DFT results

ZrNiAgAl (P-3m1) by EAM (force field) => mean atomic volume 18 Å^3/atom
FeIrRhGe (F-43m, No. 216) by MS-PBEl => formation energy -0.2 eV per atom
purple plague (AuAl2) (Fm-3m), -1.5% biaxial strain in the (111) plane, other dimensions held by HSE06 hybrid DFT (remark: without LO-TO splitting) => highest Γ-point phonon frequency 277 1/cm
TiHfTaSe6 (P3m1) by r2SCAN meta-GGA => electronic DOS in a window of about ±0.2 eV centered on the Fermi energy 0.345 states/eV per atom
ScNb4Cu (P4/mmm, No. 123) by MS0 => formation energy 0.1 eV per atom
BSeCl (Amm2, No. 38) by r²SCAN+D4 => mean atomic volume 25 Å^3/atom
InGaN2 (R-3m, No. 166), pressurized to 6 GPa by HSE12s => computed band gap E_g 2.1 eV; vs experiment: In0.5Ga0.5N (alloy, wurtzite, P63mc): band gap = 1.75 eV (film, 295 K, optical absorption)
BeSiSb2 (I-42d) by PET-OMAD-S (machine-learned potential) => mean atomic volume 24 Å^3/atom
In2ZrF6 (P-3m1, No. 164) by optB88-vdW => computed minimum vertical band gap 4.046 eV
cubic MnZrF6 (Fm-3m), +1% biaxial strain in the (001) plane by DFT (PBEsol) (remark: without LO-TO splitting) => highest Γ-point phonon frequency 617 1/cm
Hf2Mn (I4/mmm), on the lattice of Ta2Mn by DFT (PBEsol) => electronic DOS in a window of about ±0.2 eV centered on the Fermi energy 1.218 states/eV per atom, mean carrier speed at the Fermi energy 2.949 10⁵ m/s
NaLiPbGeS4 (I-4, No. 82) by mBEEF => electron band mass 0.51 m_0
CrTiSi3C5 (P3m1, No. 156), -0.5% equibiaxial strain in (0001) by CHGNet 0.3.0 (machine-learned potential) => mean atomic volume 11 Å^3/atom
NiPdZn10 (C2/m, No. 12) by DFT-LDA => electronic DOS in a window of about ±0.4 eV centered on the Fermi energy 0.256 states/eV per atom
HfAuCu4 (F-43m, No. 216), +2% equibiaxial strain in (001) by optB88-vdW => electronic DOS in a window of about ±0.2 eV centered on the Fermi energy 0.511 states/eV per atom
NaAuCdSiS2Se2 (P1) by PET-MAD-S 1.6 (machine-learned potential) (remark: without LO-TO splitting) => highest Γ-point phonon frequency 536 1/cm
RbAgGaF5 (Pmmm, No. 47), using the RbKGaF5 cell parameters by PBEsol+D3 => computed band gap E_g 2.9 eV
ScBiO3 (Cc, No. 9), (100)-plane biaxial strain: +3%, cell clamped out of plane by DFT (PBEsol) => average in-plane stress (tensile positive) 5.804 GPa
ScRuGa5 (P4/mmm, No. 123) by DFT (PBEsol) => electronic DOS in a window of about ±0.2 eV centered on the Fermi energy 0.349 states/eV per atom, modulus of rigidity (Hill average) 49.51 GPa, E_Hill 128.3 GPa, c11 185.1 GPa, c12 34.84 GPa, c13 85.17 GPa
Mo5Nb3 (P4/mmm, No. 123), using the Ta5Nb3 cell parameters by r2SCAN meta-GGA => basal-plane ρ_e-ph at 300 K 6.216 μΩ-cm, 300 K lattice-scattering resistivity along c 8.798 μΩ-cm, λ_ep 0.254, electron mean free path λ (300 K) 15.76 nm
Ag2ZnSiS4 (I-4), +1.6% uniaxial strain along [110], other dimensions held by HISS (remark: without LO-TO splitting) => highest Γ-point phonon frequency 517 1/cm
Ag2In2SeS3 (Pm, No. 6) by DFT-LDA (remark: doubtful: it includes the strain energy of another functional's geometry) => ΔE_mix vs. Pmn21 AgInS2 and Pmn21 AgInSe2 0.526 meV per atom
CrCuTe4 (P2/m, No. 10) by r2SCAN meta-GGA => D_calc 6.410 g/cm^3, average nearest-neighbor distance 2.655 angstrom, lattice parameter a 5.645 angstrom, unit-cell parameter b 3.970 angstrom, c-axis lattice parameter 7.238 angstrom, β (conventional cell) 91.26 °
hexagonal diamond Si (P63/mmc), +3% biaxial strain in the (10-10) plane by r2SCAN meta-GGA => strain energy 24.60 meV per atom, average in-plane stress (tensile positive) 6.236 GPa